Formula, Symmetry, System, experimental value, Functional, Remark, Result
ReMoNbS₆, -, isolated sheet, -, r2SCAN+D3(BJ), -, electron affinity 4.6 eV
ZnMgO₂, P3m1, "(11-20) surface plane, 4.9 Å film", "ZnMgO2 (alloy, P63mc): band gap = 4.5 eV (film)", HSE06@PBE, -, calculated smallest direct gap 3.867 eV
elemental iron, Fm-3m, -, -, GGA-PBEsol, doubtful, density of states within about 0.4 eV of the Fermi level 1.611 states/eV per atom
PtK₂C₂, P-3m1, -, -, PET-OMat-S (machine-learned potential), -, formation energy -0.2 eV/atom
beta-moly disilicide, -, "(0001) surface plane, 13.1 Å film", -, GGA-PBE, -, calculated band gap 0.0 eV
tungsten(IV) sulfide, P6₃/mmc, "isolated sheet, 2 layers", "WS2 (R3m): ionisation energy = 5.74 eV (film, 1 layer)", r²SCAN, -, ionization potential 5.4 eV
Al₂B₃N₄P, Cm, "neutral N-site vacancy (VN) (next to 2 B), 30-atom cell, from the pure elements", -, GGA-PBE, doubtful: it includes the strain energy of another functional's geometry, formation energy 4.2 eV
Al₂GaSb₃, P3m1, "Hg substituting for Al (HgAl) (site 1 of 2), 1 in 8", -, r²SCAN, -, lattice constant a 4.366 Å; lattice constant c 10.77 Å; mean distance from the doped site to its 4 nearest neighbours 2.774 Å; change in volume per atom 1.015 %
HgMgSeTe, R3m, "(11-20) surface plane, 6.7 Å film", -, r²SCAN, -, ionization potential 5.6 eV
Ga5As4Sb, R3m, "(11-20) surface, 8.3 Å film", -, GGA-PBE, -, ionization potential 4.8 eV
HfSnGeSiO8, Imm2, -, -, r2SCAN+D3(BJ)-ATM, -, volume 10 Å³/atom
FeCaSi₂O₆, C2/c, "N substituting for O (NO) (site 1 of 3), 4.17% N", -, r²SCAN, doubtful, calculated widest gap near the Fermi level 0.709 eV